Formula & Symmetry & Theory & Average volume per atom [Å³ per atom] & measured \\
\hline
A15 V3Pt & Pm-3n & r2SCAN+rVV10 & 13.6 & volume 13.95 Å³/atom (diffraction) \\
β′-RuNb & - & r2SCAN & 15.8 & volume 15.21 Å³/atom (diffraction) \\
AuCu2NiSn2 & C2/m & SevenNet-l3i5 (machine-learned potential) & 16.7 & - \\
Y$_3$Si & Pnma, #62 & r2SCAN & 28.0 & - \\